{"formula": "intermetallic NiRu3Co2", "sg": "Amm2", "case": "biaxially strained by +1.5% in the (100) plane", "xc": "PBEsol", "DOS near E_F (about ±0.2 eV) [states/eV per atom]": 1.247, "DOS spin polarization near E_F [%]": -6.86, "largest local magnetic moment (spin contribution) [μB]": 1.165, "E_strain [meV atom⁻¹]": 8.631, "mean biaxial stress (tension positive) [GPa]": 7.641}
{"formula": "Sr2NiI (strontium nickel iodide)", "sg": "P21/m", "xc": "r2SCAN", "DOS near E_F (about ±0.2 eV) [states/eV per atom]": 0.538}
{"formula": "CoCu2", "sg": "P-3m1", "xc": "r2SCAN", "DOS near E_F (about ±0.2 eV) [states/eV per atom]": 0.546, "average Fermi velocity [10⁵ m/s]": 5.294, "DOS spin polarization near E_F [%]": -52.16, "largest local magnetic moment (spin contribution) [μB]": 1.949}
{"formula": "NbMoIr2Co4", "sg": "Amm2", "xc": "AM05", "DOS near E_F (about ±0.2 eV) [states/eV per atom]": 0.826, "DOS spin polarization near E_F [%]": 6.45, "largest local magnetic moment (spin contribution) [μB]": 0.411}
{"formula": "intermetallic NbTa2W5", "sg": "Pm", "xc": "r2SCAN", "DOS near E_F (about ±0.2 eV) [states/eV per atom]": 0.493}
{"formula": "Ag8Pb", "sg": "I4/mmm", "xc": "LAK", "DOS near E_F (about ±0.2 eV) [states/eV per atom]": 0.215}
{"formula": "intermetallic CoPt3", "sg": "Pm-3m", "case": "+0.5% [001] uniaxial strain", "xc": "PBEsol", "DOS near E_F (about ±0.2 eV) [states/eV per atom]": 1.374, "average Fermi velocity [10⁵ m/s]": 3.352, "DOS spin polarization near E_F [%]": -39.94, "largest local magnetic moment (spin contribution) [μB]": 1.906, "magnetocrystalline anisotropy energy (positive for an easy axis) [meV atom⁻¹]": 0.030, "magnetocrystalline anisotropy energy per unit volume (positive values favor an easy axis) [MJ/m³]": 0.343, "experiment": "CoPt3 (phase not stated): magnetic anisotropy constant = 0.38 MJ/m³ (uniaxial perpendicular Ku, polycrystalline MBE film grown on silica at 300 C); unstrained CoPt3 (Pm-3m): ordered moment = 1.64 μB (for Co, polarized neutron diffraction)"}
{"formula": "intermetallic LaPdCuCd", "sg": "R3m", "xc": "LDA+SOC", "DOS near E_F (about ±0.2 eV) [states/eV per atom]": 0.576, "average Fermi velocity [10⁵ m/s]": 4.934}
{"formula": "LaNi4In", "sg": "Cmmm", "xc": "WC", "DOS near E_F (about ±0.2 eV) [states/eV per atom]": 0.663}
{"formula": "intermetallic Ti2Pd3Au4", "sg": "C2/m", "xc": "r2SCAN+SOC", "DOS near E_F (about ±0.2 eV) [states/eV per atom]": 0.421}
{"formula": "intermetallic Mn2AgAl3", "sg": "P4/mmm", "xc": "r2SCAN", "DOS near E_F (about ±0.2 eV) [states/eV per atom]": 0.373, "DOS spin polarization near E_F [%]": -9.77, "largest local magnetic moment (spin contribution) [μB]": 3.067}
{"formula": "Sn3HgSTe3", "sg": "R3m", "xc": "PBEsol", "DOS near E_F (about ±0.2 eV) [states/eV per atom]": 0.307}
{"formula": "intermetallic Sc3Sn", "sg": "Pm-3m", "xc": "r2SCAN", "DOS near E_F (about ±0.2 eV) [states/eV per atom]": 2.036, "average Fermi velocity [10⁵ m/s]": 1.929}
{"formula": "Ag2TeS", "sg": "Cmc21", "xc": "r2SCAN", "DOS near E_F (about ±0.2 eV) [states/eV per atom]": 0.105}
{"formula": "Sc3FeGa3Ge2 (scandium iron gallium germanide)", "sg": "P-62m", "xc": "r2SCAN", "DOS near E_F (about ±0.2 eV) [states/eV per atom]": 0.241}
{"formula": "Rh2CoGe (rhodium cobalt germanide)", "sg": "I4/mmm", "case": "fixed Rh2CoSn cell", "xc": "LDA", "DOS near E_F (about ±0.2 eV) [states/eV per atom]": 1.135, "average Fermi velocity [10⁵ m/s]": 2.458, "DOS spin polarization near E_F [%]": -43.84, "largest local magnetic moment (spin contribution) [μB]": 1.696, "magnetocrystalline anisotropy energy (positive for an easy axis) [meV atom⁻¹]": -0.168, "magnetocrystalline anisotropy energy per unit volume (positive values favor an easy axis) [MJ/m³]": -1.946}
{"formula": "CoCu4In", "sg": "F-43m", "case": "+1.6% biaxial strain in the (001) plane, other dimensions held", "xc": "mBEEF", "remark": "doubtful: the cells may be in different spin or electronic states, so their differences needn't come from the stated change", "DOS near E_F (about ±0.2 eV) [states/eV per atom]": 0.802, "DOS spin polarization near E_F [%]": -51.69, "largest local magnetic moment (spin contribution) [μB]": 2.111}
{"formula": "intermetallic Hf8Cr", "sg": "I4/mmm", "case": "fixed Nb8Cr cell", "xc": "vdW-DF-C09", "DOS near E_F (about ±0.2 eV) [states/eV per atom]": 1.343}
{"formula": "intermetallic LaRu2Ga", "sg": "Cmcm", "case": "fixed LaRu2Si cell", "xc": "OFR2", "DOS near E_F (about ±0.2 eV) [states/eV per atom]": 0.725}
{"formula": "Ni3Cu5", "sg": "P4mm", "case": "+2% uniaxial strain along [110]", "xc": "r2SCAN", "DOS near E_F (about ±0.2 eV) [states/eV per atom]": 0.856, "E_strain [meV atom⁻¹]": 2.339, "σ (uniaxial, tension positive) [GPa]": 3.192}
{"formula": "Cu2HgSnS2Te2", "sg": "C2", "xc": "PBEsol", "DOS near E_F (about ±0.2 eV) [states/eV per atom]": 0.054}
{"formula": "Nb3Al2", "sg": "P4/mbm", "xc": "HSE06", "DOS near E_F (about ±0.2 eV) [states/eV per atom]": 0.277}
{"formula": "Ti4AlC2Te", "sg": "P-6m2", "case": "fixed Ti4AlC2Se cell", "xc": "PBEsol", "DOS near E_F (about ±0.2 eV) [states/eV per atom]": 0.291}
{"formula": "intermetallic TaW4Cr4", "sg": "I4/mmm", "case": "under biaxial strain of +2% in the (001) plane, other dimensions fixed", "xc": "HSE06", "DOS near E_F (about ±0.2 eV) [states/eV per atom]": 0.383}